Crystal; Symmetry; Case; Method; Remark; Highest optical phonon frequency at Γ [cm-1]; experiment
MnFeZn4; P4/mmm, tetragonal; uniaxial strain ε = +1.6% along [100]; PET-OMat-S (machine-learned potential); without LO-TO splitting; 230; -
Li2AlInSe4; I-4, tetragonal; -; HISS; without LO-TO splitting; 371; -
Ag3PSe4; P-43m, cubic; -; SevenNet-l3i5 (machine-learned potential); without LO-TO splitting; 353; -
Cu2SiS3; Cmc21, orthorhombic; -; PBEsol; without LO-TO splitting; 542; -
Al2B3N5; I-4m2, tetragonal; (100) in-plane biaxial strain of +2%; PBEsol; without LO-TO splitting; 1088; -
Cd3Hg3S2Se4; P3m1, trigonal; -; Stillinger-Weber (force field); without LO-TO splitting; 359; -
Al2HfZn3; P4/mmm; -; PET-MAD-S 1.6 (machine-learned potential); without LO-TO splitting; 296; -
GeIBr2; C2/m, monoclinic; -; rVV10; without LO-TO splitting; 288; -
VRuIrPt; Pmmm; on the lattice of VFeIrPt; MACE-MPA-0 (machine-learned potential); without LO-TO splitting; 229; -
CuZnAs; P63mc, hexagonal; -; PET-MAD-S 1.6 (machine-learned potential); without LO-TO splitting; 235; -
thortveitite-type indium pyrosilicate; -; uniaxial strain ε = +1% along [001]; HSE06; without LO-TO splitting; 1153; unstrained In2Si2O7 (C2/m): highest zone-centre phonon = 1175 cm⁻¹ (infrared spectroscopy)
PdP2O6; Pmna, orthorhombic; -; PBEsol; without LO-TO splitting; 1174; -
Ni2In3; P-3m1, trigonal; uniaxial strain ε = -1.6% along [11-20]; r2SCAN; without LO-TO splitting; 207; -
W3RuN4; P3m1, trigonal; -; PBEsol; without LO-TO splitting; 739; -
zinc orthosilicate (Zn2SiO4); I-42m, tetragonal; -; rigid-ion Morse (force field); without LO-TO splitting; 879; -
WSn2SSe5; P3m1, trigonal; -; rVV10; without LO-TO splitting; 306; -